At the DFT-HSE06 level, ordered SrSe0.75S0.25 (space group No. 166) shows a calculated band gap Eg of 3.09 eV.
According to DFT-HSE06, KSrNbSe4 (space group P21/m) has a calculated band gap Eg of 2.35 eV.
At the DFT-r2SCAN level, Hf2ZnC (space group No. 166) shows a calculated band gap Eg of 0.00 eV.
At the DFT-HSE06 level, LaZnAsN (space group P63mc) shows a calculated band gap Eg of 0.00 eV.
At the DFT-HSE06 level, Co4GaS8 (space group No. 216) shows a calculated band gap Eg of 0.00 eV.
According to DFT-r2SCAN, Y3In2Al2 (space group C2/m) has a calculated band gap Eg of 0.00 eV.
According to DFT-HSE06, C12H10Br2N2Zn (space group No. 2) has a calculated band gap Eg of 3.26 eV.
According to DFT-HSE06, Cd2SnGeP4 (space group No. 82) has a calculated band gap Eg of 1.40 eV.
At the DFT-HSE06 level, Na3GaSn3S8 (space group R-3m) shows a calculated band gap Eg of 0.00 eV.
According to DFT-HSE06, KBa4Bi3O (space group No. 140) has a calculated band gap Eg of 1.34 eV.
Experiment gives BiInSe3 (alloy, R-3m) a band gap of 0.85 eV (film, optical). At the DFT-HSE06 level, BiInSe3 (space group No. 62) shows a calculated band gap Eg of 1.73 eV.
At the DFT-HSE06 level, C13H16N4O7 (space group No. 2) shows a calculated band gap Eg of 4.28 eV.
According to DFT-r2SCAN, HfZrPd (space group No. 129) has a calculated band gap Eg of 0.00 eV.
At the DFT-HSE06 level, Mg5Al7O16 (space group No. 10) shows a calculated band gap Eg of 0.00 eV.
According to r2SCAN+rVV10, Y6BiAs3P2 (space group No. 12) has a calculated band gap Eg of 0.00 eV.
At the DFT-HSE06 level, Ba3FeS5 (space group Pnma) shows a calculated band gap Eg of 0.00 eV.
At the DFT-HSE06 level, (NH4)4Rh(NO3)Cl6 (space group R32) shows a calculated band gap Eg of 3.47 eV.
According to DFT-HSE06, C26H18Br4CuN4O2 (space group No. 2) has a calculated band gap Eg of 1.81 eV.
At the r2SCAN+rVV10 level, RbFeCrTe3 (space group No. 11) shows a calculated band gap Eg of 0.00 eV.
According to DFT-HSE06, Sr2ZnPtO6 (space group No. 148) has a calculated band gap Eg of 0.57 eV.
At the DFT-HSE06 level, Tl2TeOF4 (space group Cmcm) shows a calculated band gap Eg of 4.51 eV.
At the DFT-r2SCAN level, Ba2Sn3Ge (space group Pmm2) shows a calculated band gap Eg of 0.00 eV.
At the DFT-HSE06 level, Rb2SnTe2S (space group No. 2) shows a calculated band gap Eg of 2.36 eV.
At the DFT-HSE06 level, Ca2Ag3F8 (space group No. 12) shows a calculated band gap Eg of 0.00 eV.